DFT results

CuSn2As3 [Cc], (010) surface, 6.2 Å film; LDA (remark: doubtful); work function φ: 4.97 eV
YNiAl3 [Pnma], (010) surface, 8.0 Å film; r2SCAN+rVV10; work function φ: 4.15 eV
Zn₃In [Cmcm, no. 63], (001) slab, film 8.4 angstroms in thickness; PBEsol; work function φ: 4.39 eV
CoPtNi2 [I4/mmm], (100) surface, 7.2 Å film; optB88-vdW; work function φ: 4.98 eV
InAu2Sb [P-6m2], (11-20) surface, 6.5 Å film; PBEsol; work function φ: 4.61 eV
linzhiite (iron disilicide), (001) slab, film 15.3 angstroms in thickness; PBEsol; work function φ: 5.52 eV [experiment: FeSi2 (Cmce): work function = 4.7 eV (film, ultraviolet photoelectron spectroscopy)]
TaWC2 [P-6m2], (11-20) surface, 4.4 Å film; PBEsol; work function φ: 4.37 eV
Fe₄Ge [I4/m, no. 87], (110) slab, film 8.7 angstroms in thickness; PBEsol; work function φ: 4.42 eV
TaRu₂In [P4/mmm, no. 123], (110) slab, film 6.7 angstroms in thickness; r2SCAN+rVV10; work function φ: 4.72 eV
In₈Sn₃ [C2/m, no. 12], (100) slab, film 15.3 angstroms in thickness; r2SCAN (remark: doubtful: the cells may differ in a second way, such as a distortion that only some of them made, so their differences needn't come from the stated change); work function φ: 3.93 eV
Pd₂Te [I4/mmm, no. 139], (001) slab, film 12.3 angstroms in thickness; vdW-DF3-opt2; work function φ: 4.76 eV
Au₃In₄Sb₂ [Immm, no. 71], (010) slab, film 9.4 angstroms in thickness; r2SCAN; work function φ: 4.48 eV
Ta₂WMn [Pmma, no. 51], (001) slab, film 8.8 angstroms in thickness; BEEF-vdW; work function φ: 5.04 eV
Mn2Rh3Sb [P-3m1], (10-10) surface, 15.0 Å film; HSE06; work function φ: 4.25 eV
Ru₅Ir₄ [I4/mmm, no. 139], (100) slab, film 16.1 angstroms in thickness; HSE06; work function φ: 4.48 eV
Ni₅SiSe₂, neutral Se monovacancy (V_Se) in a sheet, supercell of 32 atoms; SCAN+rVV10 (remark: doubtful); work function φ: 4.97 eV